LaPtAsO [#129] by MACE-MPA-0 (machine-learned potential) => volume per atom 18.2 Å^3/atom
ScInGaN3 [P3m1], at 6 GPa by r²SCAN => volume per atom 10.9 Å^3/atom
Ca2RuIrGaSi [#25] by WC => average DOS within approximately ±0.2 eV of the Fermi level 0.302 states/eV per atom
YSc6GaN8 [Cmmm] by GW (G0W0@HSE06) => calculated bandgap 1.40 eV
NaLi2Se9 [Imm2] by GGA-PBEsol (remark: without LO-TO splitting) => top zone-centre optical mode 272 cm^-1
CoAsO4 [#12], +2.4% biaxial (100) strain at constant perpendicular cell length by rVV10 (remark: without LO-TO splitting) => top zone-centre optical mode 598 cm^-1
Al8P4As3Sb [#156], -2.25% [11-20] uniaxial strain by r²SCAN (remark: without LO-TO splitting) => top zone-centre optical mode 470 cm^-1
β-TeO3, +0.8% [0001] uniaxial strain by r²SCAN => a-axis length 4.918 Å, c 13.17 Å, ρ 6.343 g cm⁻³, average nearest-neighbour interatomic distance 1.916 Å, smallest first-neighbour distance of tellurium 1.916 Å, longest Te–neighbour distance in the first coordination sphere 1.916 Å [measured: unstrained TeO3 (R-3c): a = 4.908, c = 13.061 Å (diffraction), density 5.08 g/cm³ (288 to 298 K)]
NaYIn2I6 [#146] by r²SCAN => static relative permittivity 12.8
CaCu5Si [#123] by GGA-PBEsol (remark: without LO-TO splitting) => top zone-centre optical mode 325 cm^-1
K2SnHfSe4 [#10], +1.12% shear deformation between [100] and [010] by GGA-PBEsol => lowest q = 0 optical phonon frequency ν_opt (minus sign if imaginary) 55.46 cm^-1
ordered Sc0.75Al0.25N [#65] by HSE03 => calculated bandgap 1.10 eV
KAgAl2S4 [#121] by GGA-PBEsol (remark: doubtful) => harmonic mean of the directional hole effective masses 2.062 m0
TaNbPt2Au8 [#12] by SG4 => average DOS within approximately ±0.4 eV of the Fermi level 0.685 states/eV per atom
Ba2NiPdO6 [#164] by r²SCAN => ρ 6.318 g cm⁻³, average nearest-neighbour interatomic distance 2.085 Å, a-axis length 5.678 Å, c 5.043 Å, average nearest-neighbor distance around Ni (CN = 6) 1.879 Å, average nearest-neighbor distance around Pd (CN = 6) 2.003 Å
MgZn4SSe4 [#119], +1% [001] uniaxial strain by HSE => volume per atom 23.2 Å^3/atom
K4Au4Se3S [Pm] by HSE12 => calculated bandgap 3.16 eV
NbTe2 [R3m] by optPBE-vdW => lowest q = 0 optical phonon frequency ν_opt (minus sign if imaginary) 93.04 cm^-1
Lu2Ti2O7 [C2/m] by GGA-PBEsol => volume per atom 14.0 Å^3/atom
SrZrP2O8 [#12] by PBE0+SOC => calculated bandgap 6.74 eV
PtTe2 [#164], -2.4% equibiaxial strain in (0001) by rev-vdW-DF2 => lowest q = 0 optical phonon frequency ν_opt (minus sign if imaginary) 112.1 cm^-1
ordered Mo0.25W0.75O3 [#6], +0.8% equibiaxial strain in (001) by HSE (remark: doubtful: two programs disagree under PBEsol) => calculated bandgap 2.39 eV
ScNbGe [#129] by MACE-MPA-0 (machine-learned potential) => volume per atom 18.9 Å^3/atom
SrSc2ZrO6 [#164] by r²SCAN => calculated bandgap 3.64 eV
Cd2La2Sb2N [#139] by HSE (remark: without LO-TO splitting) => top zone-centre optical mode 436 cm^-1
chalcopyrite ZnGeSb2, +3% biaxial (001) strain at constant perpendicular cell length by HSE => energy difference ΔE with respect to the unstrained lattice 19.68 meV atom⁻¹, mean in-plane stress (negative in compression) 3.411 GPa
Ti2InC MAX phase by GGA-PBEsol => average DOS within approximately ±0.2 eV of the Fermi level 0.307 states/eV per atom
GeSc2STe3 [#160], +0.5% equibiaxial strain in (0001) by rev-vdW-DF2 => average DOS within approximately ±0.2 eV of the Fermi level 0.268 states/eV per atom
SnSi3 [Cmcm], -1.5% biaxial strain in the (100) plane by SevenNet-l3i5 (machine-learned potential) => volume per atom 23.3 Å^3/atom
hexagonal InGaO3 by r²SCAN => volume per atom 11.6 Å^3/atom [measured: volume 11.42 Å³/atom (diffraction)]
2H delafossite CuAlO2, uniaxial strain ∥ [1-100]: -4.5%, transverse dimensions constant by DD-RSH-CAM => calculated direct band gap 4.906 eV
MgScTi [#156] by HSE12 => elastic-constant Debye temperature T_D 452.9 K